Calculated properties

Compound & Space group & Case & Theory & Remark & Result & lab value \\
\hline
Hg3 Pb3 Se2 Te4 & P3m1 & - & PBE+D3(BJ) & doubtful: the gap is so narrow that the bands may be inverted & harmonic mean of the directional hole effective masses 0.113 m_0 & - \\
Ti2CN & Pmm2 & - & GGA-PBE & - & V/N 10.3 Å³/atom & - \\
Cu & Fd-3m & - & DFT-LDA & doubtful: it includes the strain energy of another functional's geometry & ΔE vs. HCP 183.7 meV per atom & - \\
Al2 O3 & Pnma & - & SevenNet-0 (machine-learned potential) & - & V/N 8.4 Å³/atom & Al2 O3 (R-3c): volume = 8.47 Å³/atom (diffraction) \\
C1 Ge5 Sn4 & R3m & - & PET-MAD-S 1.6 (machine-learned potential) & without LO-TO splitting & highest Γ-point phonon frequency 600 cm⁻¹ & - \\
Li2NbBiO6 & R-3 & +2.25% biaxial strain in the (0001) plane, other dimensions held & SevenNet-0 (machine-learned potential) & - & elastic strain energy 8.005 meV per atom; half-trace of the in-plane stress tensor (compression negative) 4.668 GPa & - \\
C8 Mo1 Si7 & R3m & - & GGA-PBE & - & cell parameter a 3.101 Å; c 62.25 Å; D_calc 3.733 g/cm^3; average nearest-neighbour interatomic distance 1.903 Å; shortest Si nearest-neighbour distance 1.892 Å; longest Si bond length in the first coordination shell 1.917 Å & - \\
L12 Pt3Fe & - & - & GGA-PBEsol & not the ground state & D_calc 18.53 g/cm^3; average nearest-neighbour interatomic distance 2.728 Å; cell parameter a 3.858 Å; average distance from the Pt site to its 12 nearest neighbors 2.728 Å & density = 18.42 g/cm³ (isoferroplatinum, calculated from X-ray cell), a = 3.9 Å (cP4) \\
Br1 Cl2 K3 & P-6m2 & P-6m2 ordering, 25% unlike pairs & MACE-MPA-0+D3(BJ) (machine-learned potential) & - & relative energy taking the P-6m2 atomic ordering with 38% unlike-species pairs as zero -0.440 meV per atom & - \\
orthorhombic GeTe & - & - & r²SCAN & - & computed smallest valence-to-conduction band gap at the same k-point 0.364 eV & - \\
Al1 Ni2 Sb1 & P4mm & ε_biax = -3% in the (100) plane & MACE-MPA-0 (machine-learned potential) & - & elastic strain energy 9.223 meV per atom; half-trace of the in-plane stress tensor (compression negative) -3.744 GPa & - \\
Fe1 Si2 & Fmmm & same cell size and shape as FeGe2 & RPBE & - & magnetic moment per atom 0.00 μ_B/atom & - \\
CsInCl4 & P42/nmc & at 2 GPa & GGA-PBE & doubtful & harmonic mean of the directional hole effective masses 1.416 m_0 & - \\
ordered Ge0.25Si0.75O2 & P321 & P321 ordering, 50% unlike pairs & r²SCAN & - & total energy with respect to the P3-ordered phase -0.010 meV per atom & - \\
SrZr3O6 & P4/mmm & - & GGA-PBEsol & - & V/N 13.7 Å³/atom & - \\
O2 Ti1 & P3221 & - & r²SCAN & - & computed smallest valence-to-conduction band gap at the same k-point 3.960 eV & O2 Ti1 (anatase, I41/amd): smallest direct gap = 3.5 eV \\